DFT results

NbTaRb2O6 (No. 123) (+5.4% shear strain between [110] and [001]) was studied in HSE06@PBE, where its calculated smallest valence-to-conduction band gap at the same k-point equals 3.616 eV.
fergusonite lanthanum niobate was studied in DFT (PBEsol), where its calculated smallest valence-to-conduction band gap at the same k-point equals 3.806 eV. Experimentally, it has an optical gap of 4.35 eV (from a fit that allows for excitons, at an unstated temperature, by diffuse reflectance, on a powder).
Within PBE0@PBE, Al2In3BN6 (No. 157) (+1% uniaxial strain along [0001]) is found to have a calculated smallest valence-to-conduction band gap at the same k-point of 2.378 eV.
GaNaK2As2 (No. 72) was studied in PBE0@PBE, where its calculated smallest valence-to-conduction band gap at the same k-point equals 2.285 eV.
ScInAsCl (No. 160) was studied in GW (G₀W₀@PBE), where its calculated smallest valence-to-conduction band gap at the same k-point equals 2.413 eV.
Within DFT (PBEsol), SnBaO2 (No. 99) (-2.25% biaxial strain in the (001) plane) is found to have a calculated smallest valence-to-conduction band gap at the same k-point of 1.594 eV.
KPd2O3 (R-3m) (+0.5% biaxial strain in the (0001) plane) was studied in DFT (PBEsol), where its calculated smallest valence-to-conduction band gap at the same k-point equals 0.512 eV.
A freestanding sheet of tin dioxide (SnO2) was studied in hybrid DFT (HSE06), where its calculated smallest valence-to-conduction band gap at the same k-point equals 4.966 eV.
indium monosulfide (InS) (No. 187) was studied in HSE06@PBE, where its calculated smallest valence-to-conduction band gap at the same k-point equals 1.457 eV. In experiments on InS (orthorhombic, Pnnm), the smallest direct gap is 2.58 eV (single crystal, 10 K, optical absorption).
A freestanding sheet of As4Se3S3 was studied in HSE06@PBE, where its calculated smallest valence-to-conduction band gap at the same k-point equals 2.710 eV.
Within GW (G₀W₀@PBEsol), AlGa2As3 (No. 119) is found to have a calculated smallest valence-to-conduction band gap at the same k-point of 1.688 eV.
BaAl2B2O7 (R32) (+3% biaxial strain in the (0001) plane) was studied in DFT (r2SCAN), where its calculated smallest valence-to-conduction band gap at the same k-point equals 5.069 eV. Experimentally, unstrained BaAl2B2O7 (R32) has an optical gap of 6.19 eV.
rutile ZnF2 (P42/mnm) (+3% uniaxial strain along [001]) was studied in GW (G₀W₀@PBE), where its calculated smallest valence-to-conduction band gap at the same k-point equals 6.865 eV. When unstrained ZnF2 (P42/mnm) is measured, the band gap is 7.0 eV.
Within hybrid DFT (HSE06), Ge3Si3N8 (P31c) is found to have a calculated smallest valence-to-conduction band gap at the same k-point of 5.251 eV.
NbTa3O10 (No. 6) was studied in DFT (PBEsol), where its calculated smallest valence-to-conduction band gap at the same k-point equals 2.309 eV.
AlLuGa2O6 (No. 146) was studied in HSE06@PBE, where its calculated smallest valence-to-conduction band gap at the same k-point equals 5.143 eV.